[PET-OMAD-S (machine-learned potential)] GaSc2BN4 (space group P3m1): V/N = 11.4 Å³ per atom
[PBE+D3(BJ)] MoSSe (space group P-6m2), P-6m2 order with 5% unlike pairs: V/N = 18.5 Å³ per atom
[SevenNet-0+D3(BJ) (machine-learned potential)] In3Se2S (space group Cm), +3% biaxial strain in the (001) plane: V/N = 29.6 Å³ per atom
[MEAM (force field)] L12 Fe3Pt, -1.2% biaxial strain in the (001) plane: V/N = 12.5 Å³ per atom; vs measured: unstrained Fe3Pt (Pm-3m): volume 12.97 Å³/atom (diffraction)
[Stillinger-Weber (force field)] ordered Cd0.2Zn0.8S0.8Te0.2 (space group R3m): V/N = 22.6 Å³ per atom
[PBE] bcc Fe: V/N = 11.3 Å³ per atom; vs measured: volume 11.70 Å³/atom (8 K, diffraction)
[PBE+D3(BJ)] InB3N4 (space group Imm2): V/N = 11.4 Å³ per atom
[PET-OMAD-S (machine-learned potential)] BaPbTiSnO6 (space group F-43m), -2.4% uniaxial strain along [001]: V/N = 12.9 Å³ per atom
[PET-MAD-S 1.6 (machine-learned potential)] AuCuSnBi (space group P3m1): V/N = 22.1 Å³ per atom
[MACE-MPA-0 (machine-learned potential)] ordered Ba0.5Sr0.5TiO3 (space group Amm2): V/N = 12.9 Å³ per atom
[PBEsol+D3(BJ)] alpha-LiFeO2-type LiInO2, at 5 GPa: V/N = 10.3 Å³ per atom
[r2SCAN+D3(BJ)] CuSn3O4 (space group P4mm), -0.8% biaxial strain in the (001) plane: V/N = 16.2 Å³ per atom
[SevenNet-l3i5 (machine-learned potential)] MnZnO2 (space group P3m1): V/N = 13.2 Å³ per atom
[PBE] LaYSc2O6 (space group Pm), at 4.5 GPa: V/N = 13.3 Å³ per atom
[PBEsol] ordered ZnS0.25Se0.25Te0.5 (space group Pm): V/N = 24.3 Å³ per atom
[MEAM (force field)] MoPt2-type VNi2, +1.5% biaxial strain in the (010) plane (remark: doubtful: it relaxed to a cell whose proportions differ from the given one's by over 8%): V/N = 12.4 Å³ per atom; vs measured: unstrained VNi2 (Immm): volume 11.57 Å³/atom (diffraction)